First-principles data

With GGA-PBEsol, we obtain for FeCo₃Pt (P2₁/m) (-0.75% (001) biaxial strain) a cell volume per atom of 11.6 Å^3/atom. With EAM (force field), we obtain for Ta5Mo (Cmmm) (at 8 GPa) a cell volume per atom of 16.9 Å^3/atom. Calculations on LiAgSnN₂ (P4̄m2) with GGA-PBEsol yield a cell volume per atom of 13.8 Å^3/atom. With Stillinger-Weber (force field), we obtain for Cd₆S₂SeTe₃ (Cm) (-2% (001) biaxial strain) a cell volume per atom of 29.0 Å^3/atom. With HSE, we obtain for Cs₂Cu₂ZrTe₄ (C222) (-2.25% (001) biaxial strain) a cell volume per atom of 33.5 Å^3/atom. With MACE-MPA-0 (machine-learned potential), we obtain for Hf₅CrMn₆ (Immm) a cell volume per atom of 15.1 Å^3/atom. With GGA-PBEsol, we obtain for vanadium (P6₃/mmc) a cell volume per atom of 13.3 Å^3/atom. Experiment gives V (Im-3m) a volume of 13.94 Å³/atom (diffraction). Calculations on marcasite iron disulfide with MACE-MPA-0 (machine-learned potential) yield a cell volume per atom of 13.3 Å^3/atom. Experiment gives it a volume of 13.61 Å³/atom (diffraction). With r²SCAN-L, we obtain for In2SnSTe2 (P3m1) (remark: doubtful: it relaxed to a cell whose proportions differ from the given one's by over 8%) a cell volume per atom of 29.4 Å^3/atom. Calculations on LuAgCuAl (F-43m) with MS1 yield a cell volume per atom of 17.2 Å^3/atom. Calculations on MoTaSe₄ (C2/m) with r²SCAN+rVV10 yield a cell volume per atom of 21.4 Å^3/atom. Calculations on Sr₃Au₂Sn₃Pb (P1) (ordered Cm structure with 67% unlike-atom pairs) with r²SCAN (remark: doubtful: this method may have relaxed the cell to another structure than the given one) yield a cell volume per atom of 29.6 Å^3/atom. Calculations on D024 TiPt₃ (P6₃/mmc) (+0.5% (101̄0) biaxial strain) with MEAM (force field) yield a cell volume per atom of 15.4 Å^3/atom. Experiment gives unstrained TiPt3 (P-3m1) a volume of 14.61 Å³/atom (diffraction). Calculations on TiGeO₄ (I4̄) with r²SCAN yield a cell volume per atom of 20.5 Å^3/atom. Calculations on Tl₄HClBr₂ (P2/m) with GGA-PBEsol yield a cell volume per atom of 29.9 Å^3/atom. With CHGNet 0.3.0 (machine-learned potential), we obtain for Sr₃CaAu₆Ag₂ (F222) (at 2 gigapascals) a cell volume per atom of 24.3 Å^3/atom.